{"compound": "CdBr2", "system": "sheet, fixed CdCl2 cell", "method": "HSE06@PBE", "E_vac − E_VBM [eV]": 7.76}
{"compound": "monoclinic Fe3CoMn2", "space_group": "C2/m", "method": "SevenNet-0 (machine-learned potential)", "lowest ω_opt(Γ) (< 0 if imaginary) [cm^-1]": 92.27}
{"compound": "tetragonal ordered Mn3Si0.5Ge0.5C", "space_group": "I-42m", "system": "+1% biaxial strain parallel to (001)", "method": "r2SCAN", "strain component in the direction normal to (001) [%]": -0.409}
{"compound": "monoclinic C7H5IO2", "space_group": "P2_1", "system": "under 3 GPa", "method": "vdW-DF", "calculated minimum direct band gap [eV]": 1.868}
{"compound": "triclinic ordered NaGaAs0.75P0.25", "space_group": "P1", "method": "LDA", "remark": "doubtful: it includes the strain energy of another functional's geometry", "formation energy per atom [eV/atom]": -0.38}
{"compound": "monoclinic SnCdSSe", "space_group": "P2/m", "system": "-2.4% biaxial strain parallel to (001)", "method": "r2SCAN", "refractive index n (λ = 193 nm)": 1.128, "extinction coefficient κ (λ = 193 nm)": 1.916}
{"compound": "Co2Zn2CdSn", "space_group": "Amm2", "system": "on the lattice of Co2Zn2SnGe", "method": "PBEsol", "density of states within about 0.2 eV of the Fermi energy [states/eV per atom]": 0.519}
{"compound": "PtP", "space_group": "R-3m", "system": "-3% biaxial strain in the (0001) plane", "method": "LDA", "density of states within about 0.2 eV of the Fermi energy [states/eV per atom]": 0.501, "⟨v_F⟩ [10⁵ m/s]": 6.224}
{"compound": "orthorhombic TaCu", "space_group": "Cmcm", "method": "HSE06", "bulk modulus B [GPa]": 171}
{"compound": "cubic W3Au", "space_group": "Pm-3n", "system": "under uniaxial strain of -0.8% in the [111] direction", "method": "r2SCAN+SOC", "remark": "doubtful", "density of states within about 0.2 eV of the Fermi energy [states/eV per atom]": 0.643}
{"compound": "trigonal Sn6Pb2O", "space_group": "P-3m1", "method": "PET-MAD-S 1.6 (machine-learned potential)", "volume per atom [Å^3/atom]": 26.1}
{"compound": "AlAg", "space_group": "Pmma", "method": "r2SCAN", "volume per atom [Å^3/atom]": 16.3, "experiment": "AlAg (R-3m): volume = 17.18 Å³/atom (diffraction)"}
{"compound": "C30H20", "space_group": "P-1", "system": "at 1 GPa", "method": "r2SCAN+D4", "remark": "doubtful: the cell isn't fully relaxed", "m_e* [mₑ]": 2.95}
{"compound": "orthorhombic ordered Nb3Al0.5Ga0.5", "space_group": "Amm2", "method": "LAK", "calculated band gap [eV]": 0.00}
{"compound": "rhombohedral ordered Mg0.2Cd0.4Hg0.4S", "space_group": "R3m", "system": "under 2 GPa", "method": "revTPSS", "directionally averaged hole effective mass (harmonic mean) [mₑ]": 0.248}
{"compound": "tetragonal AgCuHgGeS4", "space_group": "I-4", "system": "under uniaxial strain of -2% in the [100] direction", "method": "HSE06", "calculated band gap [eV]": 1.15}